rev-vdW-DF2 run on Cs2CuNbSe4 (space group Fddd) finished: calculated E_gap = 1.65 eV
vdW-DF2 run on K3Ta2AsS11 (space group Cc) finished: volume per atom = 27.0 Å³/atom; vs experiment: volume = 24.22 Å³/atom (100 K, diffraction)
rVV10 run on Sb2O5 (space group C2/c) finished: E_form = -1.33 eV per atom; vs experiment: formation enthalpy = -971.9 kJ/mol (298 K, Barin thermochemical tables)
vdW-DF-cx run on SbF3 (space group Ama2) finished: calculated E_gap = 4.58 eV; vs experiment: optical gap = 4.3 eV (UV-vis-NIR absorption edge)
vdW-DF-cx run on SrCu2O2 (space group I4_1/amd) finished: volume per atom = 14.4 Å³/atom
BLYP run on ferroelectric LiNbO3 (remark: of the electrons alone, at long wavelengths) finished: refractive index n = 2.27, optical birefringence = 0.0664; vs experiment: refractive index = 2.21 (at 1550 nm), size of the birefringence = 0.09 (single crystal, at 589 nm)
DFT-r2SCAN run on Cd2SnO4 (space group Pbam) finished: unit-cell edge length a = 5.585 Å, b = 9.938 Å; vs experiment: a = 5.546, b = 9.888, c = 3.193 Å (diffraction, on the paper's own axes)
HSEsol run on pyrochlore La2Hf2O7 finished: maximum Gamma-point phonon wavenumber with the LO-TO correction = 775 cm^-1
RPBE run on Ba6Al4(B6O13)(B6O14)(BO3)2 (space group P-1) finished: volume per atom = 13.5 Å³/atom; vs experiment: volume = 12.44 Å³/atom (290 K, diffraction)
DFT-PBE run on bixbyite Lu2O3 finished: elastic tensor component C33 = 228 GPa, elastic tensor component C44 = 76.5 GPa, elastic tensor component C66 = 76.5 GPa
r2SCAN+D4 run on weissbergite (TlSbS2) finished: unit-cell edge length a = 6.213 Å, b = 6.404 Å, lattice constant c = 11.885 Å, unit-cell parameter α = 100.67 degrees, beta = 98.66 degrees, lattice angle γ = 104.28 degrees; vs experiment: a = 6.123, b = 6.293, c = 11.838 Å (on the paper's own axes)
HSE06+D3 run on post-perovskite CaPtO3 finished: calculated E_gap = 3.24 eV
HSEsol run on K2Si2O5 (space group Cc) finished: E_form = -2.68 eV per atom; vs experiment: formation enthalpy = -2508.7 kJ/mol (monoclinic, 298 K)
DFT-PBE run on C-type Y2O3 finished: unit-cell edge length a = 10.660 Å; vs experiment: a = 10.604 Å (bixbyite)
r2SCANh run on Hf2Au (space group I4/mmm) finished: unit-cell edge length a = 3.228 Å, lattice constant c = 11.693 Å; vs experiment: a = 3.231, c = 11.606 Å (diffraction)
DFT-PBE run on Ni3S4 (space group Fd-3m) finished: unit-cell edge length a = 9.463 Å; vs experiment: a = 9.47 Å (cF56)
DD-r2SCANH with spin-orbit coupling run on vacancy-ordered double perovskite Rb2SnBr6 (space group Fm-3m), geometry: r2SCAN-rVV10 finished: calculated E_gap = 3.37 eV
BEEF-vdW run on GaF3 (space group R-3c) finished: unit-cell edge length a = 5.090 Å, lattice constant c = 13.367 Å; vs experiment: a = 5, c = 12.97 Å (VF3 type)
r2SCAN+D3 run on Pr3Ga3Ge2O10S3 (space group P-62c) finished: unit-cell edge length a = 10.062 Å, lattice constant c = 7.390 Å
rVV10 run on inyoite (CaB3O3(OH)5·4H2O) finished: calculated E_gap = 4.83 eV
B3LYP run on MnNi (space group P4/mmm) finished: volume per atom = 13.4 Å³/atom; vs experiment: volume = 11.89 Å³/atom (diffraction)
HSE06+D3 run on SrIn2As2 (space group P6_3/mmc) finished: calculated min. direct gap = 0.47 eV
vdW-DF2 run on C40 NbSi2 (space group P6222) finished: E_form = -0.13 eV per atom; vs experiment: formation enthalpy = -32.1 kcal/mol (298 K)
SCAN run on body-centered cubic Ba finished: aggregate shear modulus = 5.69 GPa, isotropic Young's modulus = 13.9 GPa, polycrystalline Poisson's ratio ν = 0.221, elastic tensor component C11 = 12.0 GPa, elastic tensor component C12 = 6.4 GPa, elastic tensor component C13 = 6.4 GPa; vs experiment: shear modulus = 4.86 GPa (bcc, 298 K, annealed), Young's modulus = 12.8 GPa (bcc, 300 K, annealed), Poisson's ratio = 0.28 (A2, 298 K), C11 = 12.6 GPa (single crystal), C12 = 8 GPa (single crystal)